compound; space group; observed; functional; remark; result
WCo; P4/mmm; -; r²SCAN; -; "density 15.65 g/cm³; mean distance to the nearest neighbour 2.623 Å; lattice constant a 2.647 Å; lattice constant c 3.677 Å; mean distance from the Co site to its 12 nearest neighbours 2.631 Å"
Mg2SiSeS3; P1; -; GGA-PBEsol; -; lowest optical phonon at the zone centre (negative if imaginary) 95.24 cm⁻¹
As4O2SeS3; P1; -; r2SCAN+D3(BJ); -; "hole mass (harmonic mean over directions) 0.629 m_e; highest zone-centre vibration of the computed cell 740.2 cm⁻¹"
HgZn3S3Te; P3m1; -; DFT-LDA; doubtful: it includes the strain energy of another functional's geometry; energy of formation -0.55 eV per atom
Pt (platinum); No. 225; volume = 15.09 Å³/atom (diffraction); GGA-PBEsol; -; volume 15.0 Å³ per atom
AlCuSnTe₄; No. 82; -; AM05; -; "elastic constant C44 23.33 GPa; Poisson's ratio (Hill average) 0.269; longitudinal speed of sound in a polycrystal 3.276 km/s; transverse speed of sound in a polycrystal 1.841 km/s; elastic Debye temperature 194.3 K"
ordered BaZnSi₀.₅Ge₀.₅; No. 187; -; MACE-MPA-0 (machine-learned potential); -; bulk modulus 43 GPa
O₃PtSr; No. 74; -; PET-OMat-S (machine-learned potential); -; volume 12.9 Å³ per atom
ordered CsBr₀.₇₅I₀.₂₅; No. 65; -; PET-MAD-S 1.6 (machine-learned potential); -; energy of formation -2.07 eV per atom
MgSSc₂SeTe₂; No. 1; -; GGA-PBEsol; -; volume 31.0 Å³ per atom
AgCuAl2; Cm; -; SevenNet-0 (machine-learned potential); -; lowest optical phonon at the zone centre (negative if imaginary) 89.71 cm⁻¹
Ge₂TaZn; No. 123; -; r²SCAN; -; "resistivity times mean free path, ρλ (in the basal plane) 7.738 10⁻¹⁶ Ω m²; resistivity times mean free path, ρλ (along c) 9.382 10⁻¹⁶ Ω m²"